r2SCAN+rVV10 gives a sheet of Cl1 Cr1 O1 (Pmmn, orthorhombic) (1-layer slab) a cleavage energy of 0.24 J/m². rSCAN predicts that a (111) film of Pt (about 9 Å thick, with Ir for the outermost Pt) has a work function of 5.79 eV. r2SCAN+rVV10 gives a (11-20)-oriented surface of ordered In0.5Al0.5P (R3m, rhombohedral) (film thickness 6.0 Å) (remark: doubtful: it includes the strain energy of another functional's geometry) a surface energy of 0.99 J/m². LDA gives a (1 0 0)-oriented surface of ordered W0.5Mo0.5Si2 (C2/m, monoclinic) (film thickness 15.6 Å) a mean distance to the nearest neighbour of 2.544 Å, a distance between the film's outermost nuclei of 14.06 Å and a shortest distance between two atoms of 2.491 Å. HSE06@PBE predicts that a (0 0 1)-oriented surface of clausthalite (PbSe) (film thickness 9.2 Å) has a calculated smallest direct gap of 1.080 eV. Measurements on bulk PbSe (rocksalt, Fm-3m) find a smallest direct gap of 0.29 eV (300 K). PBEsol predicts that Mn(Fe) in Ag1 As1 Fe1 (P4/nmm, tetragonal) (dopant: Mn, 12.5%) (remark: doubtful) has a density of states within about 0.4 eV of the Fermi level of 0.561 states/eV per atom, a spin polarisation near the Fermi level of -22.34 %, a net spin moment of the cell of 2.346 μB and a largest spin moment on one atom of 1.913 μB. optB86b-vdW gives a sheet of BiSbTe3 (R3m) (3 layers) (remark: doubtful) an ionization energy of 4.85 eV. PBE predicts that a (11-20)-oriented surface of Na1 S2 Y1 (R-3m, rhombohedral) (film thickness 7.9 Å) (remark: doubtful: it includes the strain energy of another functional's geometry) has a surface energy of 0.78 J/m². PBE gives a (0001)-oriented surface of alpha-Ga2O3 (R-3c, rhombohedral) (film thickness 13.4 Å) an ionization energy of 6.98 eV. r2SCAN predicts that Sb(Se) (site 3 of 4) in ordered Hf0.5Ti0.5Se2 (Pc, monoclinic) (sublattice concentration 1/16) has a substitution energy of 2.01 eV. PBEsol predicts that neutral C(i) in Al8 Mo1 Ti3 (Amm2, orthorhombic) (36 atoms per supercell) has a density of states within about 0.4 eV of the Fermi level of 0.552 states/eV per atom. r2SCAN predicts that a (0 0 1)-oriented surface of Ag1 Al1 (I4_1/amd, tetragonal) (film thickness 10.5 Å) (remark: doubtful) has a density of states within about 0.2 eV of the Fermi level of 0.374 states/eV per atom. PET-MAD-S 1.6 (machine-learned potential) predicts that Ag2 Cu1 Sn1 (Pmn2_1, orthorhombic) has a lowest optical phonon at the zone centre (negative if imaginary) of 67.42 cm⁻¹. SevenNet-0 (machine-learned potential) gives hexagonal La2O2S a formation energy of -3.20 eV per atom. Measurements on it find a formation enthalpy of -1724 kJ/mol, or -3.573 eV/atom (powder, average of compiled experimental values). PBE+D3(BJ) gives the (110) surface of tetragonal SiS2 (I-42d) (8.0 Å film) an electron affinity of 4.43 eV. PW91 predicts that a (0 0 1)-oriented surface of Pd1 S1 Se1 (P2_1/c, monoclinic) (film thickness 8.5 Å) has a calculated band gap of 0.00 eV. Experiment gives bulk Pd1 S1 Se1 (alloy, Pbca) a band gap of 0.65 eV.